DFT results

At the PET-OMat-S (machine-learned potential) level, Ba2CoNaN (space group P4/mmm, #123) shows a formation energy of -0.14 eV per atom.
At the PET-OMat-S (machine-learned potential) level, YTiGe (space group I4/mmm, #139) shows a formation energy of -0.69 eV per atom.
At the PET-OMat-S (machine-learned potential) level, Mg4In3Cd (space group P4/mmm, #123) (remark: doubtful: it relaxed to a cell whose proportions differ from the given one's by over 8%) shows a formation energy of -0.10 eV per atom.
At the SCAN level, NaLiH2S2 (space group Pm, #6) (remark: doubtful: it includes the strain energy of another functional's geometry) shows a formation energy of -0.85 eV per atom.
According to r²SCAN, D1a WNi4 has a formation energy of -0.06 eV per atom.
At the PBEsol level, BeMn3Te4 (space group P-4m2, #115) (remark: not the ground state) shows a formation energy of 0.04 eV per atom.
According to r²SCAN, Li2InGa4 (space group C2/m) (remark: doubtful: it includes the strain energy of another functional's geometry) has a formation energy of -0.10 eV per atom.
According to SevenNet-0 (machine-learned potential), AuPF6 (space group F-43m, #216) has a formation energy of -1.91 eV per atom.
At the r²SCAN-L level, SnSi7C2 (space group Cm, #8) (remark: doubtful: it includes the strain energy of another functional's geometry) shows a formation energy of 0.24 eV per atom.
According to PET-OMat-S (machine-learned potential), In7NAs6 (space group R3m, #160) has a formation energy of -0.10 eV per atom.
At the PBEsol level, Ga3PBi2 (space group P4/mmm, #123) shows a formation energy of 0.12 eV per atom.
According to rSCAN, BaFeTeO6 (space group P312) (remark: doubtful: it includes the strain energy of another functional's geometry) has a formation energy of -1.85 eV per atom.
At the MACE-MPA-0 (machine-learned potential) level, B5PAs3Sb (space group R3m, #160) shows a formation energy of 0.06 eV per atom.
At the MS-PBEl level, Cd2Al2O4Se (space group P-3m1, #164) (remark: doubtful: it includes the strain energy of another functional's geometry) shows a formation energy of -1.70 eV per atom.
At the HSE06 level, Hf6NO (space group R-3, #148) shows a formation energy of -1.20 eV per atom.
According to HSE06, TaRh (space group P2_1/m, #11) has a formation energy of -0.64 eV per atom.
According to r²SCAN+D3(BJ), Sn3S5Se (space group P3m1) has a formation energy of -0.24 eV per atom.
At the LDA level, Hf4CO (space group Imma, #74) (remark: doubtful: it includes the strain energy of another functional's geometry) shows a formation energy of -1.30 eV per atom.
At the rev-vdW-DF2 level, GeIn4STe6 (space group P-3m1) shows a formation energy of -0.24 eV per atom.
According to r²SCAN, copper scandium oxide (space group Fdd2, #43) (remark: doubtful: it includes the strain energy of another functional's geometry) has a formation energy of -2.33 eV per atom.
At the r²SCAN level, Sr3Ca3Sn10 (space group C2, #5) shows a formation energy of -0.58 eV per atom.
As measured, TiNi3 (P63/mmc) has a formation enthalpy of -175 kJ/mol (solution calorimetry in liquid Al). At the OFR2 level, TiNi3 (space group P21/m) (remark: doubtful: it includes the strain energy of another functional's geometry) shows a formation energy of -0.43 eV per atom.
According to MACE-MPA-0 (machine-learned potential), Ba2La2O5 (space group P4/mmm, #123) has a formation energy of -3.00 eV per atom.
According to MACE-MPA-0 (machine-learned potential), LaZn2GeC (space group Cmcm, #63) has a formation energy of -0.11 eV per atom.
According to vdW-DF, Ga6Al2Se5S3 (space group P3m1, #156) (remark: doubtful: it includes the strain energy of another functional's geometry) has a formation energy of -0.71 eV per atom.
According to PBEsol, BaGa2GeO6 (space group R3) (R3 order with 33% unlike pairs) has a formation energy of -2.09 eV per atom.
According to vdW-DF, TaMo2Se4Te2 (space group P3m1, #156) (remark: doubtful: it includes the strain energy of another functional's geometry) has a formation energy of -0.39 eV per atom.
At the PBEsol level, Zn6S3SeTe2 (space group Cm, #8) shows a formation energy of -0.59 eV per atom.
At the PET-OMat-S (machine-learned potential) level, Co2Pt4AuCu (space group P4mm, #99) shows a formation energy of -0.07 eV per atom.
At the PET-OMat-S (machine-learned potential) level, Hf2Nb3MoC4 (space group P3m1, #156) shows a formation energy of -0.40 eV per atom.
According to LDA, TlTaO4 (space group P2/c, #13) (remark: doubtful: it includes the strain energy of another functional's geometry) has a formation energy of -2.28 eV per atom.
At the PBEsol level, NaAlAs (space group C2/m, #12) shows a formation energy of -0.39 eV per atom.